{"compound": "scheelite-type BaMoO4", "space_group": "I4_1/a", "method": "r2SCAN meta-GGA", "remark": "without LO-TO splitting", "highest optical phonon frequency at Γ [1/cm]": 908, "experimental value": "highest zone-centre phonon = 892 cm⁻¹ (spontaneous Raman)"}
{"compound": "TaRhCoZn", "space_group": "I-4m2", "system": "at 10 GPa", "method": "MACE-MPA-0 (machine-learned potential)", "remark": "without LO-TO splitting", "highest optical phonon frequency at Γ [1/cm]": 242}
{"compound": "Pt2AgIn", "space_group": "P4/mmm", "method": "DFT (PBEsol)", "remark": "without LO-TO splitting", "highest optical phonon frequency at Γ [1/cm]": 186}
{"compound": "RbScO2", "space_group": "P6_3/mmc", "method": "PET-OMAD-S (machine-learned potential)", "remark": "without LO-TO splitting", "highest optical phonon frequency at Γ [1/cm]": 594}
{"compound": "SO2", "space_group": "Pmc2_1", "method": "rVV10", "remark": "without LO-TO splitting", "highest optical phonon frequency at Γ [1/cm]": 1163, "experimental value": "SO2 (Aea2): highest zone-centre phonon = 1322 cm⁻¹ (infrared absorption)"}
{"compound": "NaLi2SbBr6", "space_group": "R-3", "system": "on the lattice of NaLi2AsBr6", "method": "r2SCAN meta-GGA", "remark": "without LO-TO splitting", "highest optical phonon frequency at Γ [1/cm]": 283}
{"compound": "ZrSi2C3", "space_group": "Pmm2", "method": "DFT (PBEsol)", "remark": "without LO-TO splitting", "highest optical phonon frequency at Γ [1/cm]": 802}
{"compound": "Hf3RuCN3", "space_group": "Pm-3m", "method": "r2SCAN meta-GGA", "remark": "without LO-TO splitting", "highest optical phonon frequency at Γ [1/cm]": 611}
{"compound": "delafossite PdCoO2", "method": "DFT (PBEsol)", "remark": "without LO-TO splitting", "highest optical phonon frequency at Γ [1/cm]": 687, "experimental value": "highest zone-centre phonon = 730 cm⁻¹ (delafossite, single crystal)"}
{"compound": "Ba2PbF6", "space_group": "Immm", "system": "+0.8% biaxial strain in the (010) plane", "method": "SevenNet-l3i5+D3(BJ) (machine-learned potential)", "remark": "without LO-TO splitting", "highest optical phonon frequency at Γ [1/cm]": 303}
{"compound": "Sr2Ni2Si5Ge", "space_group": "Amm2", "system": "at 6 GPa", "method": "DFT (PBEsol)", "remark": "without LO-TO splitting", "highest optical phonon frequency at Γ [1/cm]": 393}
{"compound": "NiAl", "space_group": "Pmmn", "method": "EAM (force field)", "remark": "doubtful: it relaxed to a cell whose proportions differ from the given one's by over 8%; without LO-TO splitting", "highest optical phonon frequency at Γ [1/cm]": 290}
{"compound": "β-Ge3N4", "space_group": "P63/m", "system": "at 5 GPa", "method": "r2SCAN+D3(BJ)-ATM", "remark": "without LO-TO splitting", "highest optical phonon frequency at Γ [1/cm]": 950, "experimental value": "Ge3N4 (Fd-3m) at ambient pressure: highest zone-centre phonon = 856 cm⁻¹ (powder, Raman spectroscopy)"}
{"compound": "TaPd2Al", "space_group": "P4/mmm", "method": "PET-OMat-S (machine-learned potential)", "remark": "without LO-TO splitting", "highest optical phonon frequency at Γ [1/cm]": 280}
{"compound": "Ba4BiSbO8", "space_group": "Cmmm", "method": "SevenNet-0+D3(BJ) (machine-learned potential)", "remark": "without LO-TO splitting", "highest optical phonon frequency at Γ [1/cm]": 673}
{"compound": "InGa4P2As3", "space_group": "R3m", "system": "+1.2% biaxial strain in the (0001) plane", "method": "DFT (PBEsol)", "remark": "without LO-TO splitting", "highest optical phonon frequency at Γ [1/cm]": 362}
{"compound": "CuAgCoBr4", "space_group": "I-4", "system": "+3% uniaxial strain along [110]", "method": "PBE0", "remark": "without LO-TO splitting", "highest optical phonon frequency at Γ [1/cm]": 234}
{"compound": "Cu2HgSnTe4", "space_group": "I-42m", "method": "DFT (PBEsol)", "remark": "without LO-TO splitting", "highest optical phonon frequency at Γ [1/cm]": 185}
{"compound": "Tl3GaP4", "space_group": "Pm", "method": "SevenNet-0 (machine-learned potential)", "remark": "without LO-TO splitting", "highest optical phonon frequency at Γ [1/cm]": 288}
{"compound": "Cr2Ta2C3", "space_group": "C2/m", "method": "HSE06 hybrid DFT", "remark": "without LO-TO splitting", "highest optical phonon frequency at Γ [1/cm]": 771}
{"compound": "CuO", "space_group": "R3m", "method": "PET-OMAD-S (machine-learned potential)", "remark": "without LO-TO splitting", "highest optical phonon frequency at Γ [1/cm]": 444, "experimental value": "CuO (monoclinic tenorite, C2/c): highest zone-centre phonon = 633.5 cm⁻¹ (powder, in situ Raman)"}
{"compound": "Ta3Nb3As3Sb2P", "space_group": "C2", "system": "-2.25% biaxial strain in the (001) plane, other dimensions held", "method": "PET-MAD-S 1.6+D3(BJ) (machine-learned potential)", "remark": "without LO-TO splitting", "highest optical phonon frequency at Γ [1/cm]": 365}
{"compound": "MoWSi4", "space_group": "Cmmm", "method": "PET-MAD-S 1.6 (machine-learned potential)", "remark": "without LO-TO splitting", "highest optical phonon frequency at Γ [1/cm]": 439}
{"compound": "Ga", "space_group": "R-3m", "system": "at 1 GPa", "method": "HSE06 hybrid DFT", "remark": "without LO-TO splitting", "highest optical phonon frequency at Γ [1/cm]": 288, "experimental value": "Ga (Cmce) at ambient pressure: highest zone-centre phonon = 246 cm⁻¹ (Raman scattering)"}
{"compound": "Fr2NaScBr2Cl4", "space_group": "I4/mmm", "system": "on the lattice of Fr2AgScBr2Cl4", "method": "r2SCAN meta-GGA", "remark": "without LO-TO splitting", "highest optical phonon frequency at Γ [1/cm]": 287}
{"compound": "In2AlAs2Sb", "space_group": "P3m1", "system": "on the lattice of In2AlP2Sb", "method": "DFT (PBEsol)", "remark": "without LO-TO splitting", "highest optical phonon frequency at Γ [1/cm]": 329}
{"compound": "GaBrI2", "space_group": "C2/m", "system": "at 1.5 GPa", "method": "r2SCAN+D3(BJ)", "remark": "without LO-TO splitting", "highest optical phonon frequency at Γ [1/cm]": 286}
{"compound": "C54 TiGe2", "space_group": "Fddd", "system": "-0.5% biaxial strain in the (001) plane", "method": "DFT-LDA", "remark": "without LO-TO splitting", "highest optical phonon frequency at Γ [1/cm]": 322}
{"compound": "gray As", "space_group": "R-3m", "method": "HSE06+D3(BJ)", "remark": "without LO-TO splitting", "highest optical phonon frequency at Γ [1/cm]": 265, "experimental value": "highest zone-centre phonon = 257 cm⁻¹ (A1g mode, crystalline As, Raman spectroscopy)"}
{"compound": "InAl3SbAs3", "space_group": "P3m1", "method": "PET-MAD-S 1.6 (machine-learned potential)", "remark": "without LO-TO splitting", "highest optical phonon frequency at Γ [1/cm]": 374}
{"compound": "CoPS", "space_group": "Pmn2_1", "system": "-2% uniaxial strain along [100]", "method": "HSE06 hybrid DFT", "remark": "without LO-TO splitting", "highest optical phonon frequency at Γ [1/cm]": 506}
{"compound": "CsCaAs", "space_group": "P4/nmm", "method": "PET-OMAD-S (machine-learned potential)", "remark": "without LO-TO splitting", "highest optical phonon frequency at Γ [1/cm]": 218}